Computed values

LiN3 (space group C2/m) by revPBE → E_form 0.01 eV per atom [lab value: formation enthalpy 10.8 kJ/mol (298 K)]
cubic Sc2O3 (space group Ia-3) by r2SCAN meta-GGA → E_form -3.85 eV per atom [lab value: formation enthalpy -1909 kJ/mol (cubic)]
CrBaO4 (space group Pnma) by GGA-PBE → a 9.130 Å, unit-cell parameter b 5.679 Å, c 7.419 Å [lab value: a = 9.103, b = 5.526, c = 7.337 Å (diffraction, on the paper's own axes)]
Li2MoO6Te (space group P21/c), on the r2SCAN structure by CAM-B3LYP → calculated lowest direct bandgap 7.41 eV